Formula	Symmetry	System	Method	Remark	Result	experimental value
trigonal magnesium cadmium zinc sulfide (Mg2CdZn3S6)	P3m1, no. 156	-	r²SCAN	-	calculated direct band gap 1.378 eV	-
tetragonal silver bromide (AgBr)	P42/mnm, no. 136	-	LDA	-	calculated direct band gap 0.753 eV	AgBr (phase not stated): smallest direct gap = 4.44 eV (4.2 K, exciton peak plus binding energy, optical absorption)
trigonal zirconium titanium platinum silicide (ZrTi2Pt3Si3)	P3m1, no. 156	biaxially strained by -1% in the (0001) plane	mBJ	-	calculated direct band gap 1.548 eV	-
Ba2ScAuO6	Fm-3m	on the lattice of Ba2YAuO6	HISS	-	calculated direct band gap 3.415 eV	-
monoclinic Cd2Pb2Se3Te	Pm, no. 6	-	HSE06	-	calculated direct band gap 1.954 eV	-
cubic hafnium sulfide (HfS2)	Pa-3, no. 205	-	N12-SX	-	calculated direct band gap 1.638 eV	-
rhombohedral Al2As3In3Sb2	R3m, no. 160	-	HISS	-	calculated direct band gap 0.496 eV	-
monoclinic Mg2S3SeZn2	Pm, no. 6	+1.6% uniaxial strain parallel to [010]	r2SCAN0	-	calculated direct band gap 4.446 eV	-
trigonal Al4AsPSb2	P3m1, no. 156	-	HSEsol	-	calculated direct band gap 0.986 eV	-
rhombohedral S2Se4Zr3	R3, no. 146	pressurized to 1.5 GPa	vdW-DF3-opt1	doubtful: the gap is so narrow that the bands may be crossed or inverted	calculated direct band gap 1.003 eV	-
monoclinic calcium magnesium selenide (CaMg5Se6)	C2/m, no. 12	biaxially strained by +0.5% in the (100) plane	PBE0	-	calculated direct band gap 3.961 eV	-
rhombohedral magnesium cadmium sulfide (MgCd3S4)	R3m, no. 160	-	HSE06	-	calculated direct band gap 2.444 eV	-
rhombohedral lithium lanthanum telluride (LiLaTe2)	R-3m, no. 166	-	B3PW91	-	calculated direct band gap 3.066 eV	-
trigonal zinc mercury sulfide (ZnHgS2)	P3m1, no. 156	-	PBE0	-	calculated direct band gap 1.903 eV	-
rhombohedral zinc hafnium oxide (ZnHfO3)	R3c, no. 161	same cell size and shape as ZnTiO3	r2SCANh	-	calculated direct band gap 5.793 eV	-
triclinic AlGaSe3TeZn	P1, no. 1	-	evGW@r2SCAN	-	calculated direct band gap 3.186 eV	-
monoclinic CdFO2Sb	P21/m, no. 11	biaxially strained by +1% in the (100) plane	HSE06+D3(BJ)	-	calculated direct band gap 3.224 eV; strain energy Es 1.342 meV per atom; average in-plane stress (σxx + σyy)/2 (tensile > 0) 1.420 GPa	-
orthorhombic CdGeLi2Se2Te2	Fmm2, no. 42	biaxially strained by -1% in the (010) plane	M05	-	calculated direct band gap 2.483 eV	-
cubic scandium aluminum nitride (Sc3AlN4)	Pm-3m, no. 221	pressurized to 5 GPa	r²SCAN	-	calculated direct band gap 0.770 eV	-
Sr2CaPbTe4	P2/m	+1% uniaxial strain along [001]	GW (G₀W₀@r2SCAN)	-	calculated direct band gap 3.089 eV	-
orthorhombic Cl2O2S	Fdd2, no. 43	-	vdW-DF-cx	-	calculated direct band gap 3.333 eV	-
orthorhombic AsGa4PSb2	Pmm2, no. 25	+1.5% strain along [010], no Poisson relaxation	B3PW91	-	calculated direct band gap 0.975 eV	-
trigonal CdMgSSe	P3m1, no. 156	-1.5% (0001) biaxial strain, out-of-plane dimension fixed	HSE06	-	calculated direct band gap 2.426 eV	-
bismuthinite (Bi2S3)	-	biaxially strained by -0.75% in the (100) plane	evGW0@r2SCAN	-	calculated direct band gap 1.941 eV	Bi2S3 (Pnma): smallest direct gap = 1.7 eV (electrodeposited film)
beta-O5V2	-	-	optB88-vdW	-	calculated direct band gap 1.632 eV	O5V2 (Pmmn): smallest direct gap = 2.3 eV (powder, diffuse reflectance)
hexagonal indium scandium oxide (InScO3)	P63/mmc, no. 194	-	PBEsol	-	calculated direct band gap 2.304 eV	-
Cs2KAlCl6	Fm-3m	-	HSE06	-	calculated direct band gap 6.037 eV	-
rhombohedral Na3S3SeV	R3m, no. 160	-	vdW-DF3-opt1	-	calculated direct band gap 1.951 eV	-
tetragonal As2Ga4SeSn	I-42m, no. 121	-	vdW-DF-cx	doubtful: the gap is so narrow that the bands may be crossed or inverted	calculated direct band gap 0.023 eV	-
orthorhombic cesium rubidium magnesium iodide (CsRb2MgI5)	Immm, no. 71	-	PBE0	-	calculated direct band gap 4.651 eV	-
monoclinic Al6As5Sb	Cm, no. 8	-	HSE06	-	calculated direct band gap 0.779 eV; harmonic average of the effective mass of holes over crystal directions 0.224 m_0	-
rhombohedral scandium indium aluminum nitride (Sc2InAlN4)	R3m, no. 160	-	B1WC	-	calculated direct band gap 2.750 eV	-